Calculated properties

Calculations on GeSi2O6 (C2) (temperature: 300) with HSE yield a lattice thermal conductivity along c at 300 K by the Boltzmann equation in HSE06 of 6.81 W/(m K).

Calculations on orthorhombic K2PdAs2 (Cmcm) with r²SCAN+rVV10 yield a shear modulus of 14 GPa and a Young's modulus of 35 GPa.

Calculations on tetragonal SrMnSbF (P4/nmm) with HSE yield a calculated least direct gap of 1.55 eV.

Calculations on thorium brannerite (ThTi2O6) with r²SCAN+rVV10 yield a volume of 12.8 Å³ per atom. Measurements on it find a volume of 12.84 Å³/atom (diffraction).

Calculations on pyroxene CaNiGe2O6 with r²SCAN+U yield a density of 4.79 g/cm³ and an energy above competing phases of 6 meV/atom.

Calculations on the hexagonal Zr5Sb3O(10-12) surface (P6_3/mcm) with r²SCAN yield a work function of 3.63 eV.

With phonons alone in r²SCAN, at 300 K, we obtain for orthorhombic Sc4As3S (Cmmm) a mean free path of electrons at 300 K in r2SCAN, with any correction for spin-orbit coupling of 13.9 nm and a phonon-limited resistivity at 300 K of 16.65 μΩ cm.

With r²SCAN+rVV10, we obtain for trigonal WTeSe (P-3m1) a net magnetic moment of 0.00 μB per atom.

With linear response in r²SCAN, we obtain for orthorhombic Pr3Pt8Ga3 (Immm) an electron-phonon coupling λ in r2SCAN of 0.87.

With r²SCAN, we obtain for monoclinic MgZn3O4 (Cm) a bulk modulus of 143 GPa.

With HSE, we obtain for rhombohedral CdSnF6 (R-3) a lattice thermal conductivity along a at 300 K by the Boltzmann equation in HSE06 of 1.12 W/(m K), a lattice thermal conductivity along b at 300 K by the Boltzmann equation in HSE06 of 1.12 W/(m K), a lattice thermal conductivity along c at 300 K by the Boltzmann equation in HSE06 of 1.38 W/(m K), a free path beyond which half of the heat is carried at 300 K by the Boltzmann equation in HSE06 of 4.2 nm, a mean lattice thermal conductivity with one isotope of each element at 300 K by the Boltzmann equation in HSE06 of 1.20 W/(m K) and a share of the heat-carrying phonons' scattering that is by four-phonon collisions at 300 K by the Boltzmann equation in HSE06 of 43.1 %.

With r²SCAN, we obtain for triclinic La2FeO6 (P-1) a largest atomic moment of 1.27 μB, a magnetisation of 0.00 T and a lead of parallel spins over the best other order of -9 meV per magnetic atom.

Calculations on trigonal Sc2NCl2 (P-3m1) with r²SCAN, with a whole hole yield a cross-section at the first peak of the N K edge with a whole hole of 2.293 Mb, a first peak of the N K edge with a whole hole of 398.99 eV, a first inflection of the N K edge with a whole hole of 396.9 eV and a tallest peak of the N K edge with a whole hole of 399.0 eV.

With Boltzmann equation in the hybrid HSE06, we obtain for monoclinic CaV2(PO4)2F2 (C2) (temperature: 300) a mean width of the phonons, as a share of their frequency, at 300 K by the Boltzmann equation in HSE06 of 6.96 % and a share of the lattice thermal conductivity that is tunnelling between modes at 300 K by the Boltzmann equation in HSE06 of 35.28 %.

Calculations on tetragonal CuIn5S8 (P-42m) with r²SCAN yield a net magnetic moment of 0.00 μB per atom.

With r²SCAN, we obtain for the orthorhombic Sc7Al3(013) surface (Immm) a surface energy of 1.44 J/m².